KCuH2O2 in C2, no. 5 by PET-OMAD-S (machine-learned potential) → volume 14 Å³/atom
Ag2LiScCl6 in Fm-3m, at 1.5 GPa by PBE → volume 23 Å³/atom
PtPdNi2Si4 in Pm, no. 6, +2% biaxial strain in (010), no Poisson relaxation by SevenNet-0 (machine-learned potential) → energy relative to the unstrained cell 11.27 meV/atom, mean in-plane stress, positive in tension 6.335 GPa
ZrTa2Nb2N5 in R3m, no. 160 by PET-OMat-S (machine-learned potential) → shear modulus (Hill average) 74.33 GPa, Young's modulus (Hill average) 204.8 GPa, elastic constant C11 379.4 GPa, elastic constant C12 206.8 GPa, elastic constant C13 255.9 GPa, elastic constant C33 317.9 GPa
Ga7As3Sb4 in Cm, on the lattice of In7As3Sb4 by r2SCAN → mean distance to the nearest neighbour 2.688 Å, mean distance from the Ga site to its 4 nearest neighbours 2.757 Å
GdPtBi in F-43m by r2SCAN → magnetic moment 2.3 μB/atom [observed: saturation moment per atom = 2.167 μB (single crystal, in a saturating field, 1.4 K, high-field magnetisation)]
Sn5Ge3Pb2 in Cm by PET-MAD-S 1.6 (machine-learned potential) → bulk modulus 44 GPa
W2MoO9 in Cmmm, no. 65, uniaxially strained by +2% along [010] by PBEsol → longest distance from O to its first shell of neighbours 1.927 Å, mean transverse strain -0.254 %
In4Al2P3Sb3 in Cm, no. 8, keeping the In4Al2P3As3 lattice by HSE06+D4 → calculated band gap 1.1 eV
Cd2HgTe3 in I-4m2, -0.8% biaxial strain in the (001) plane by PBEsol → strain normal to the (001) plane 1.103 %
TaMo3S8 in Pmm2, no. 25 by r²SCAN+D3(BJ) → lattice constant a 3.214 Å, lattice constant b 12.20 Å, lattice constant c 5.569 Å, density 5.516 g/cm³, mean distance to the nearest neighbour 2.411 Å, shortest distance from Ta to its first shell of neighbours 2.430 Å
HfZrCN in R3m, no. 160 by LDA → volume 12 Å³/atom
Ba4PbTi5O15 in P4/mmm, no. 123, uniaxially strained by -1% along [110] by r2SCAN → calculated band gap 2.2 eV
Zr2VRu3Si3 in Amm2, no. 38, uniaxially strained by -4.5% along [100] by LDA (remark: doubtful) → magnetic moment 0.0 μB/atom
W3GePb5 in Fmm2, no. 42 by PBEsol (remark: doubtful: it includes the strain energy of another functional's geometry) → formation energy 0.8 eV/atom
SnGeSiSe6 in Cc, no. 9 by r2SCAN → formation energy -0.4 eV/atom
VWO5 in Amm2, no. 38 by LDA → density of states within about 0.2 eV of the Fermi level 0.430 states/eV per atom, spin polarisation near the Fermi level 57.97 %, largest spin moment on one atom 0.499 μB
TiMo2ReS8 in P-6m2, no. 187, [11-20], [1-100] shear strain component = +3% by SCAN → calculated band gap 0.0 eV
GeVCSn in P3m1, no. 156, keeping the GeSiCSn lattice by LAK → magnetic moment 0.3 μB/atom
MnCo4Ni3 in P-4m2, +1% uniaxial strain along [001] by SevenNet-l3i5 (machine-learned potential) → volume 11 Å³/atom
TaMnAl10 in P312 by PET-OMat-S (machine-learned potential) → elastic constant C44 82.45 GPa
PtNi3Si4 in Pm, no. 6, -2.4% biaxial strain in (001), no Poisson relaxation by PBEsol (remark: doubtful: the average over energy may be far from the value at the Fermi level itself, and can even change the other way) → density of states within about 0.4 eV of the Fermi level 0.269 states/eV per atom
VSn3S7Se in P3m1, no. 156 by LDA → magnetic moment 0.1 μB/atom
Li2CuSb in F-43m, no. 216, +2% biaxial strain parallel to (001) by WC → volume 16 Å³/atom